DFT results

Q: What does HSE06 give for Ca3Sb2Te2S4 [R-3m]?
A: The calculated band gap E_g is 1.5 eV.

Task: estimate the HSE06 result for K3BeCl5 [I4/mcm].
Answer: calculated band gap E_g 6.7 eV

Q: What does r2SCAN give for K3Ta3Si2O13 [P-62m]?
A: The calculated band gap E_g is 3.6 eV.
In the lab, K3Ta3Si2O13 (phase not stated) shows a band gap of 4.1 eV (powder).

Q: What does GW (G0W0 from r2SCAN) give for MgAlON [Pca21]?
A: The calculated band gap E_g is 5.3 eV.

Q: What does HSE06 give for Ag2O(SeO4) [Pnnm]?
A: The calculated band gap E_g is 1.3 eV.

Q: What does HSE06 give for C13H22O2 [P2_1]?
A: The calculated band gap E_g is 6.1 eV.

Task: estimate the HSE06 result for KMnSn2Cl8 [P-1].
Answer: calculated band gap E_g 1.5 eV

Task: estimate the r2SCAN result for MgSc4Se5 [I4/m].
Answer: calculated band gap E_g 0.0 eV

Task: estimate the r2SCAN result for ordered Ba0.5Ca0.5MgSi [P-3m1].
Answer: calculated band gap E_g 0.0 eV

Task: estimate the HSE06 result for CdCl2-type cobalt chloride [R-3m].
Answer: calculated band gap E_g 4.2 eV
Experiment gives it an optical gap of 3.35 eV (single crystal, charge-transfer absorption edge).

Task: estimate the HSE06 result for Na2Ca3PaTe6 [C2/m].
Answer: calculated band gap E_g 2.2 eV

Task: estimate the r2SCAN+rVV10 result for Y4PtTe3 [Cmmm].
Answer: calculated band gap E_g 0.0 eV